First-principles data

PBEsol gives orthorhombic scandium hafnium nitride (Sc2HfN3) (Immm, No. 71) a volume of 11.2 Å3/atom.
HSE06 predicts that monoclinic Li2ZnSiS2Te2 (C2, No. 5) has a volume of 23.4 Å3/atom.
rigid-ion Morse (force field) gives tetragonal magnesium zinc oxide (Mg5ZnO6) (P4/mmm, No. 123) (+3% biaxial strain parallel to (001)) a volume of 9.8 Å3/atom.
rev-vdW-DF2 predicts that monoclinic CdZn2SSe2 (Cm, No. 8) has a volume of 24.1 Å3/atom.
OFR2 predicts that monoclinic BeZn2SeTeS (Cm, No. 8) has a volume of 21.2 Å3/atom.
SevenNet-l3i5 (machine-learned potential) gives zinc blende aluminum monophosphide a volume of 20.8 Å3/atom.
LDA gives BiSbOS2 (P4/nmm) (-3% biaxial strain in the (001) plane) a volume of 19.4 Å3/atom.
GFN1-xTB (tight binding) gives trigonal Al3PAs2 (P3m1, No. 156) (external pressure of 3 GPa) a volume of 20.7 Å3/atom.
PET-OMat-S (machine-learned potential) predicts that monoclinic intermetallic La2AuCu (Pm, No. 6) has a volume of 26.6 Å3/atom.
PBEsol gives hexagonal tantalum(III) nitride (TaN) (P6_3/mmc, No. 194) a volume of 10.6 Å3/atom. When it is measured, the volume is 9.89 Å³/atom (diffraction).
SevenNet-l3i5 (machine-learned potential) gives tetragonal intermetallic CaRuNiGa2 (I-4m2, No. 119) a volume of 18.1 Å3/atom.
HSE06 gives Sn3SiGe4 (Cm) (-3% uniaxial strain along [001]) a volume of 26.5 Å3/atom.
PBEsol predicts that tetragonal Zr2Ti2GeSi (P4mm, No. 99) (+1% biaxial strain parallel to (001)) has a volume of 17.6 Å3/atom.
LDA predicts that trigonal HfTi2C2N (P3m1, No. 156) has a volume of 10.3 Å3/atom.
SevenNet-0 (machine-learned potential) predicts that orthorhombic intermetallic Y2Ru2Ga (Immm, No. 71) has a volume of 20.5 Å3/atom.
LDA gives monoclinic magnesium vanadium telluride (MgV2Te4) (C2/m, No. 12) a volume of 24.5 Å3/atom.